Within MACE-MPA-0 (machine-learned potential), K₄PtNiH₄ (space group P4/mmm) is found to have an average volume per atom of 21 Å3/atom.
Ag₆ZnSn (space group Pmm2) ((100) biaxial strain, ε = -1.2%) was studied in DFT (PBEsol), where its average volume per atom equals 17 Å3/atom.
Within DFT (PBE), ordered Mg₀.₄Hg₀.₂Zn₀.₄Te (space group R3m) (12% unlike-species pairs, R3m ordering) is found to have an average volume per atom of 33 Å3/atom.
In experiments on NbC (Fm-3m), the volume is 11.16 Å³/atom (diffraction). Within DFT-LDA, B1 NbC is found to have an average volume per atom of 11 Å3/atom.
In experiments on MgS (Fm-3m), the volume is 17.61 Å³/atom (diffraction). Within AM05, rocksalt MgS (space group Fm3̄m) is found to have an average volume per atom of 17 Å3/atom.
NbCrSi (space group P-62m) was studied in PET-OMat-S (machine-learned potential), where its average volume per atom equals 14 Å3/atom.
Within DFT (PBEsol), ordered Cd₀.₅Hg₀.₂₅Zn₀.₂₅S (space group P3m1) (40% unlike-species pairs, P3m1 ordering) is found to have an average volume per atom of 24 Å3/atom.
Mg₂CuGeO₄ (space group Cm) was studied in DFT-LDA, where its average volume per atom equals 10 Å3/atom.
ordered Hf₀.₄Ti₀.₆N (space group C2/m) (+0.75% [001] uniaxial strain) was studied in PET-OMat-S (machine-learned potential), where its average volume per atom equals 11 Å3/atom.
MoSbBr (space group P6̄m2) was studied in DFT-LDA, where its average volume per atom equals 21 Å3/atom.
Within DFT (PBEsol), Sn₃C₉Si₄ (space group P3m1) is found to have an average volume per atom of 12 Å3/atom.
Within DFT (PBE), Re₂AgAl (space group P4/mmm) is found to have an average volume per atom of 15 Å3/atom.